Q: What does DFT-r2SCAN give for rhombohedral KNaGaAlF6 (R3m, no. 160)?
A: The crystal density is 3.37 g/cm3, the energy relative to competing phases is 86 meV per atom and the atomisation energy per atom is 4.49 eV/atom.

Task: estimate the BEEF-vdW against the same mixture relaxed again result for monoclinic KTi6C4O4 (P21/m, no. 11) (compare: mixture).
Answer: E(compound) − E(competing-phase mixture) in BEEF-vdW 19 meV per atom

Task: estimate the r2SCAN+rVV10 result for VO2 (P63/mmc).
Answer: crystal density 4.50 g/cm3, energy relative to competing phases 361 meV per atom, atomisation energy per atom 5.86 eV/atom and density of states at the Fermi energy 0.42 per eV per atom
Measurements on VO2 (P21/c) find a density of 4.65 g/cm³ (specific gravity) and a cohesive energy of 5.96 eV per atom (heats of formation).

Q: What does derived from HSE06, and from the study of self-trapping (r2SCAN, with the carrier's self-interaction removed), with any spin-orbit correction give for triclinic AgInZrF8 (P-1, no. 2)?
A: The calculated bandgap with any SOC correction, minus the depth of the hole polaron level is 2.24 eV.

Q: What does DFT-r2SCAN give for a (10-14) slab of rhombohedral potassium beryllium fluoroborate (R32, no. 155)?
A: The surface energy is 0.54 J/m².

Q: What does r2SCAN+rVV10 give for a (102) slab of tetragonal ZnBeS2 (I-42d, no. 122)?
A: The surface energy is 0.76 J/m².

Task: estimate the r2SCAN0 result for monoclinic CsAg7Bi8F32 (Cm, no. 8).
Answer: net magnetic moment μ 0.00 μ_B/atom

Task: estimate the DFT-r2SCAN result for a (112) slab of tetragonal barium molybdate(VI).
Answer: surface energy 0.51 J/m²

Q: What does DFT-r2SCAN give for V6IrSn (Pm-3)?
A: The crystal elongation from the Wulff construction is 1, the flatness of the minimum-surface-energy crystal shape is 1, the percentage area of the main crystallographic form in the equilibrium habit is 31 %, the average surface energy of the equilibrium crystal shape is 2.45 J/m², the formation energy E_f of 5 nm NPs is -0.018 eV/atom and the Wulff crystal sphericity is 0.97.

Task: estimate the DFT-HSE06 result for orthorhombic Gd3ZrO5N (Cmc21, no. 36).
Answer: ΔE_f -3.12 eV/atom

Q: What does DFT-HSE06 give for trigonal GaTeBr (P3m1, no. 156)?
A: The calculated E_g is 2.53 eV.

Task: estimate the r2SCAN+rVV10 result for a (001) slab of orthorhombic Cs2MgHg2S4 (Ibam, no. 72).
Answer: surface energy 0.39 J/m²

Q: What does r2SCAN+rVV10 give for rhombohedral Th2CAs (R-3m, no. 166)?
A: The net magnetic moment μ is 0.00 μ_B/atom.

Q: What does r2SCAN+rVV10 give for rhombohedral Ga2Ge2AsTe (R3m, no. 160)?
A: The net magnetic moment μ is 0.00 μ_B/atom.

Q: What does DFT-r2SCAN give for Cu5Au3Te (Cmcm)?
A: The ΔE_f is -0.04 eV/atom.

Q: What does DFT-HSE06 give for orthorhombic TaAsO4 (Pna21, no. 33)?
A: The calculated E_g is 4.42 eV.

Task: estimate the DFT-r2SCAN result for a neutral aluminum vacancy defect in tetragonal Ni5PdAl2 (P4/mmm, no. 123) (in the aluminum-rich limit).
Answer: defect formation enthalpy ΔH_f 3.15 eV

Task: estimate the DFT-r2SCAN result for tetragonal manganese monoxide (P42/mnm, no. 136).
Answer: average volume per atom 13.5 A^3/atom
Measurements on MnO (Fm-3m) find a volume of 10.97 Å³/atom (diffraction).

Q: What does DFT-r2SCAN give for tetragonal lanthanum orthovanadate (I41/amd, no. 141)?
A: The net magnetic moment μ is 0.00 μ_B/atom.

Q: What does DFT-HSE06 give for rhombohedral Ca4Al6O12(O2) (R3m, no. 160)?
A: The calculated E_g is 5.18 eV.

Q: What does DFT-r2SCAN give for trigonal LiBaThZnSi2 (P3m1, no. 156)?
A: The shear modulus is 38 GPa and the tensile modulus is 93 GPa.

Q: What does DD-RSH-CAM with spin-orbit coupling give for cubic Ba2CdSeO6 (Fm-3m, no. 225)?
A: The calculated E_g is 2.79 eV.

Task: estimate the DFT-HSE06 result for rhombohedral magnesium orthovanadate (R-3m, no. 166).
Answer: calculated E_g 5.13 eV
In experiments on Mg3V2O8 (Cmce), the optical gap is 3.85 eV (fundamental absorption boundary, optical absorption).

Q: What does DFT-HSE06 give for orthorhombic TlCuThSeS2 (Cmcm, no. 63)?
A: The calculated E_g (direct) is 2.87 eV.

Task: estimate the DFT-r2SCAN result for the (010) surface of Zn24S23 (Cm).
Answer: surface energy 0.52 J/m²

Task: estimate the DFT-r2SCAN result for orthorhombic magnesium silicon diphosphide (Pna21, no. 33).
Answer: shear modulus 37 GPa and tensile modulus 96 GPa

Q: What does the study of adsorption in BEEF-vdW (on RPBE's structures) give for a (111) slab of cubic Co7Al (Fm-3m, no. 225)?
A: The σ_BEEF-vdW(ΔE_ads(H)) is 0.08 eV, the Bayesian error estimate for the CO adsorption energy (BEEF-vdW) is 0.17 eV and the BEEF-vdW ensemble spread of the difference between the H* and CO* binding energies is 0.15 eV.

Q: What does r2SCAN with independent particles and HSE06's gap give for AgSbO3 (Pmma) (gap: HSE06, wavelength: 589, thickness: 500)?
A: The polarization anisotropy of the absorption onset is 0.36 eV, the α(589 nm) is 1.30 per μm, the maximum theoretical power conversion efficiency (PCE) of a solar absorber layer 500 nm thick is 16.4 % and the high-frequency dielectric constant ε_∞ in the independent-particle approximation is 4.26.

Task: estimate the r2SCAN+rVV10 result for cubic LiRhZnGe (F-43m, no. 216).
Answer: bulk modulus 130 GPa

Q: What does DFT-r2SCAN give for the (0001) surface of Cu13BeO (P-3m1)?
A: The work function φ is 4.01 eV.

Task: estimate the DFT-r2SCAN result for trigonal Pd2HfSe2 (P-3m1, no. 164).
Answer: calculated E_g 0.00 eV

Task: estimate the DFT-r2SCAN result for orthorhombic YMnWO6 (Pna21, no. 33).
Answer: average volume per atom 11.5 A^3/atom